DFT results

Calculations on the neutral V_Te defect (site 1 of 6) in rhombohedral Zn7SeTe6 (No. 160) (periodic cell with 42 atoms) with HSE06 hybrid DFT yield a calculated widest gap near the Fermi level of 1.651 eV and a calculated gap between filled and empty levels of 1.651 eV.

Calculations on the (110) surface of TiWN (I41md) (6.0 Å film) with HSE06 hybrid DFT (remark: doubtful: it includes the strain energy of another functional's geometry) yield a surface energy of 3.1 J/m².

With DFT (PBEsol), we obtain for orthorhombic YPd2Cu (No. 69) a density of states within about 0.4 eV of the Fermi level of 0.306 states/eV per atom.

Calculations on the (111) surface of cubic Cs2PoAt6 (No. 225) (20.7 Å slab) with HSE06 hybrid DFT yield a calculated band gap of 1.8 eV.

With DFT (PBEsol), we obtain for TaFe4Al3 (P4/mmm) (remark: without LO-TO splitting) a top optical phonon of 375 cm⁻¹.

With DFT (PBEsol), we obtain for Cr8Ru5 (R-3m) a density of states within about 0.4 eV of the Fermi level of 1.014 states/eV per atom, a shear modulus (Hill average) of 113.0 GPa, a Young's modulus (Hill average) of 300.4 GPa, an elastic constant C11 of 461.6 GPa, an elastic constant C12 of 218.7 GPa and an elastic constant C13 of 198.9 GPa.

With HSE06 hybrid DFT, we obtain for the (11-20) surface of rhombohedral FeIr2Pd (No. 166) (6.7 Å slab) (remark: doubtful: it includes the strain energy of another functional's geometry) a surface energy of 2.4 J/m².

Calculations on the (001) surface of orthorhombic MnFeB3 (No. 63) (7.4 Å slab) with HSE06 hybrid DFT yield a net moment of 1.0 μB per atom.

With HSE06 hybrid DFT, we obtain for the Ru_Bi defect in skippenite (Bi2Se2Te) (1 of 14 replaced) a net spin moment of the cell of 1 μB.

With DFT-LDA, we obtain for the Mg_Ag defect in tetragonal CaAgZnSi2 (No. 119) (1 of 5 replaced) a density of states within about 0.4 eV of the Fermi level of 0.194 states/eV per atom.

Calculations on orthorhombic K4Ag2Au2SeS3 (No. 44) with r2SCAN meta-GGA yield a transverse speed of sound in a polycrystal of 1.944 km/s and an elastic Debye temperature of 218.6 K.

With HSE06 hybrid DFT, we obtain for the Lu_Sr defect in antiperovskite Sr3SnO (No. 221) (1 of 24 replaced) (remark: doubtful) a substitution energy of 0.6 eV.

With PET-OMat-S (machine-learned potential), we obtain for rhombohedral Au3CuSn3 (No. 148) a shear modulus (Hill average) of 9.20 GPa, a Young's modulus (Hill average) of 26.00 GPa, an elastic constant C11 of 71.88 GPa, an elastic constant C12 of 58.03 GPa, an elastic constant C13 of 29.95 GPa and an elastic constant C33 of 73.74 GPa.

With HSE06 hybrid DFT, we obtain for the (110) surface of CaMgAgGa (F-43m) (7.3 Å film) a density of states within about 0.2 eV of the Fermi level of 0.429 states/eV per atom.

With DFT (PBEsol), we obtain for the Zn_Al defect (site 3 of 4) in triclinic Ti2TaAl9 (No. 2) (1 of 18 replaced) a substitution energy of 0.5 eV.

Calculations on hexagonal Zr6MnSnPb (No. 174) with optB88-vdW (remark: doubtful: it includes the strain energy of another functional's geometry) yield an energy of mixing from Zr6MnSn2 and Zr6MnPb2 in the P-62m structure of -0.245 meV/atom.

Calculations on the Sr_Na defect in hexagonal NaBC (No. 194) (with 12.5% strontium) with DFT (PBEsol) yield a calculated gap between filled and empty levels of 0.000 eV.

With DFT (PBEsol), we obtain for Rh4Ni2In2BC (I4/mmm) a volume of 13 Å³ per atom.

With r2SCAN meta-GGA, we obtain for the (110) surface of cubic Ba2ZnIn (No. 225) (5.8 Å slab) a mean distance to the nearest neighbour of 3.380 Å, a distance between the film's outermost nuclei of 3.311 Å and a shortest distance between two atoms of 3.327 Å.

With DFT (PBEsol), we obtain for trigonal In3AlAs2Sb2 (No. 156) a lowest optical phonon at the zone centre (negative if imaginary) of 25.90 cm⁻¹.

Calculations on the (100) surface of tetragonal BaLaS2F (No. 129) (8.3 Å slab) with DFT (PBEsol) yield an electron affinity of 3.7 eV.

Calculations on the (11-20) surface of rhombohedral potassium hexafluoroiridate(V) (KIrF6) (No. 166) (7.6 Å slab) with HISS (remark: doubtful: it includes the strain energy of another functional's geometry) yield a surface energy of 0.1 J/m².

Calculations on the (010) surface of CsCuAs (C2/m) (4.1 Å film) with r2SCAN meta-GGA yield an electron affinity of 2.7 eV.

Calculations on the (110) surface of tetragonal Pb4SnS5 (No. 87) (19.7 Å slab) with HSE06 hybrid DFT yield a calculated band gap of 0.9 eV. In experiments on bulk Pb0.8Sn0.2S (alloy, Pnma), the band gap is 1.22 eV (295 K, diffuse reflectance).